First-principles data

| Crystal | Space group | System | Theory | Remark | Result | experimental value |
|---|---|---|---|---|---|---|
| V₂CN | P4/mmm | -2.4% biaxial strain in the (110) plane | DFT-PBE | - | (110) out-of-plane strain 1.128 % | - |
| Li2ZrMoO6 | R3 | - | CHGNet 0.3.0 (machine-learned potential) | - | volume 11.9 Å³ per atom | - |
| moissanite-6H (carborundum) | - | - | LAK | doubtful: it includes the strain energy of another functional's geometry | heat of formation -0.30 eV atom⁻¹ | formation enthalpy = -0.338 eV/atom (6H, 298 K) |
| Sc₃InGa₂N₆ | C2/c | - | DFT-r2SCAN | - | heat of formation -1.11 eV atom⁻¹ | - |
| W₃MoGeSi₇ | I4mm | - | DFT-PBEsol | - | DOS within ~0.4 eV of EF 0.149 states/eV per atom | - |
| Ta2TiVC4 | P2/m | +2% biaxial strain in the (010) plane, other dimensions held | DFT-PBEsol | - | theoretical E_gap 0.00 eV | - |
| cubic potassium chlorostannate | Fm-3m | - | DFT-PBEsol | - | electron band mass 0.44 m0 | - |
| Bi₂Sb₂Se₃Te₃ | Cm | - | LAK | doubtful: it includes the strain energy of another functional's geometry | heat of formation -0.11 eV atom⁻¹ | - |
| Mo₂S₃Se | P3m1 | +3% biaxial strain in the (0001) plane | LAK | - | electron band mass 0.59 m0 | - |
| TiGeO₄ | Cmmm | -2% biaxial strain in the (100) plane | rigid-ion Morse (force field) | - | energy relative to the unstrained structure 14.18 meV per atom; average in-plane stress (tensile positive) -11.88 GPa | - |
| perovskite barium zirconium trisulfide | - | -3% biaxial strain in the (010) plane | DFT-PBEsol | - | electron band mass 0.25 m0 | - |
| Al₂Ga₆Te₃Se₃S₂ | Pm | at 3 GPa | PBEsol+D3(BJ) | - | theoretical Eg (direct) 0.680 eV | - |
| magnesium metasilicate | C2/m | - | MACE-MPA-0+D3(BJ) (machine-learned potential) | without LO-TO splitting | highest Γ-point phonon frequency 973 cm-1 | MgSiO3 (R-3): highest zone-centre phonon = 802 cm⁻¹ (powder, 293 K, Raman spectroscopy) |
| defect chalcopyrite HgGa2S4 | I-4 | -1% uniaxial strain along [001] | DFT-PBEsol | - | electron band mass 0.19 m0 | - |
| ZnAl₂P₂I₂ | R3m | at 4 GPa | DFT (LDA) | - | volume 23.0 Å³ per atom | - |
| La₂PbSnS₆ | P2₁/c | -3.6% uniaxial strain along [100] | DFT-PBEsol | - | cell parameter a 9.416 Å; cell length b 6.751 Å; c-axis lattice parameter 7.596 Å; density 5.476 g/cm3; mean nearest-neighbor separation 2.652 Å; shortest Sn nearest-neighbour distance 2.470 Å | - |